DFT results

an estimate of Ce³⁺'s light (r²SCAN+U ΔSCF and a learned potential's force constants) run on CaAl2Se4 (Fddd, orthorhombic) finished: estimated Stokes shift of the Ce³⁺ emission = 0.07 eV, estimated FWHM of each of the two Ce³⁺ emission bands at 300 K = 102 meV
an estimate of Ce³⁺'s light (r²SCAN+U ΔSCF and a learned potential's force constants) run on La2Si3O9 (P-1) finished: estimated Stokes shift of the Ce³⁺ emission = 0.41 eV, estimated FWHM of each of the two Ce³⁺ emission bands at 300 K = 265 meV
an estimate of Ce³⁺'s light (PBEsol ΔSCF and a learned potential's force constants) run on Sr2H2Te (I4/mmm, tetragonal) finished: estimated Stokes shift of the Ce³⁺ emission = 0.43 eV, estimated FWHM of each of the two Ce³⁺ emission bands at 300 K = 323 meV
an estimate of Ce³⁺'s light (r²SCAN+U ΔSCF and a learned potential's force constants) run on SrAl2O4 (P21) finished: estimated Stokes shift of the Ce³⁺ emission = 0.35 eV, estimated FWHM of each of the two Ce³⁺ emission bands at 300 K = 241 meV
an estimate of Ce³⁺'s light (r²SCAN+U ΔSCF and a learned potential's force constants) run on Sr4Zr3O10 (Pbca) finished: estimated Stokes shift of the Ce³⁺ emission = 0.63 eV, estimated FWHM of each of the two Ce³⁺ emission bands at 300 K = 315 meV
an estimate of Ce³⁺'s light (r²SCAN+U ΔSCF and a learned potential's force constants) run on Gd2B4O9 (P-1) finished: estimated Stokes shift of the Ce³⁺ emission = 0.39 eV, estimated FWHM of each of the two Ce³⁺ emission bands at 300 K = 256 meV
an estimate of Ce³⁺'s light (PBEsol ΔSCF and a learned potential's force constants) run on Sr2La2O5 (Cmce, orthorhombic) finished: estimated Stokes shift of the Ce³⁺ emission = 0.27 eV, estimated FWHM of each of the two Ce³⁺ emission bands at 300 K = 218 meV
an estimate of Ce³⁺'s light (r²SCAN+U ΔSCF and a learned potential's force constants) run on yavapaiite-type BaGe(PO4)2 finished: estimated Stokes shift of the Ce³⁺ emission = 0.06 eV, estimated FWHM of each of the two Ce³⁺ emission bands at 300 K = 98 meV